DFT results

formula  symmetry  system  expt.  method  remark  result
zinc-blende gallium(III) nitride  -  +2.4% strain applied along the [001] axis  -  revPBE+D3  -  strain-induced change in total energy 3.261 meV per atom; σ (uniaxial, tension positive) 3.935 GPa
tetragonal Ta2RuAlPb4O12  I4/mmm, No. 139  -  -  MACE-MPA-0 (machine-learned potential)  without LO-TO splitting  highest Γ-point phonon frequency 827 cm-1
HfZrSiGeTe8  -  sheet  -  HSE06@PBE  -  ionization energy 5.01 eV
ordered Hf0.5Ti0.5S3  -  2D slab, strained -1% along both in-plane axes  -  DFT-HSE06  -  calculated direct band gap 1.397 eV
Au3Cd  Pm-3m  at 6 GPa  Au3Cd (P4/mmm) at ambient pressure: volume = 17.46 Å³/atom (diffraction)  PET-OMAD-S (machine-learned potential)  -  mean atomic volume 16.8 Å³/atom
tetragonal MoVS5  I4mm, No. 107  -  -  DFT-PBE  -  density of states within about 0.2 eV of the Fermi energy 0.666 states/eV per atom
In2GaPAs2  Cm  -2% biaxial strain in the (001) plane  -  SevenNet-l3i5 (machine-learned potential)  -  strain-induced change in total energy 6.570 meV per atom; average in-plane normal stress (+ tensile, − compressive) -1.985 GPa
WZ aluminium arsenide  -  -  AlAs (phase not stated): density = 3760 kg/m³ (4 K)  DFT-PBEsol  -  ρ 3.692 g/cm³; mean nearest-neighbour (NN) spacing 2.457 Å; length of lattice vector a 4.008 Å; c lattice constant 6.588 Å; min. NN distance for Al 2.457 Å